DFT results

Calculations on cubic SrF2 (Fm-3m) (+2% biaxial strain in the (110) plane) with LDA yield a volume per atom of 15.5 Å³/atom. Measurements on unstrained SrF2 (Fm-3m) find a volume of 15.54 Å³/atom (diffraction).
Calculations on orthorhombic ordered Ta0.5Nb0.5P (Imm2) (biaxial ε∥ = -3%, (010) plane) with PBE yield a volume per atom of 15.4 Å³/atom.